Computed values

| Compound | Symmetry | Case | Method | Remark | Calculated band gap [eV] | lab value |
|---|---|---|---|---|---|---|
| 3R-MoSSe | R3m | - | GFN1-xTB (tight binding) | doubtful: it relaxed to a cell whose proportions differ from the given one's by over 8% | 1.04 | MoSSe (Janus 1H monolayer, P3m1): optical gap 1.75 eV (monolayer, 77 K, photoluminescence) |
| antiperovskite Li₃OF | - | - | WC | - | 4.82 | - |
| LuLaRu₆Sn₄ | P6/mmm | P = 3 GPa | PBE | - | 0.00 | - |
| Mg₂Pb₃Se₅ | I4/mmm | - | HSE03 | - | 1.03 | - |
| Ta₂VN₃ | P-6 | -1.5% equibiaxial strain in (0001) | PBEsol | - | 0.00 | - |
| Al₅PAs₂Sb₂ | Cm | uniaxial [001] strain of +1.2% | r2SCAN | - | 1.25 | - |
| Li₂Co₃SbO₈ | R-3m | - | HSE06 | - | 3.80 | - |
| NaCl-type cerium nitride | - | - | r2SCAN | - | 0.00 | band gap 0 eV (a metal, no gap) |
| NaLaHf2O6 | Amm2 | at 2 GPa | PBE | - | 3.73 | - |
| SnNbS₄ | P3m1 | - | r2SCAN+D3(BJ) | - | 0.00 | - |
| HfSSe | P3m1 | (0001) plane strained biaxially by +2%, remaining dimensions unchanged | HSE06@PBE | - | 1.64 | - |
| Al₂Se₃ (aluminum selenide) | P-3m1 | uniaxial [1-100] strain of +0.8% | r2SCAN+D4 | - | 0.60 | unstrained Al2Se3 (α): band gap 3.1 eV |
| Cd6SSe5 | P3m1 | +1.12% shear strain between [0001] and [11-20] | GLLB-SC | - | 1.42 | - |
| InAlO3 | R3m | +1.6% uniaxial strain along [0001], other dimensions held | LDA | - | 2.21 | - |
| Ta₂O₅ (tantalum pentoxide) | I4/mmm | - | HSE06@PBE | - | 3.46 | Ta2O5 (phase not stated): band gap 4.0 eV (approximate) |
| Ga₂AlP₂As | P3m1 | - | PBEsol | - | 1.21 | - |
| Ba₂LaSbO₆ | C2/m | P = 6 GPa | HSE06@PBE | - | 6.20 | - |
| Sc₂Zn₂CP₂ | P-6m2 | - | PBE | - | 0.00 | - |
| TiNbO₄ | P-4m2 | P = 1.5 GPa | optB88-vdW | - | 0.00 | - |
| PbSiCl₆ | C2 | +2.4% uniaxial deformation along [100], cell otherwise fixed | PBE+D3(BJ) | - | 3.52 | - |
| cubic perovskite lanthanum aluminate | - | +3% uniaxial deformation along [110], cell otherwise fixed | HSE06 | - | 4.53 | unstrained LaAlO3 (amorphous): band gap 5.6 eV |
| ordered Sc₀.₂₅Al₀.₇₅N | Pm | - | GW (G0W0 from PBE) | - | 4.72 | - |
| PbSrSn₂O₆ | P-6m2 | P = 3 GPa | r2SCAN+rVV10 | - | 3.13 | - |
| CdZnIn4O8 | F-43m | at 20 GPa | LDA | - | 1.41 | - |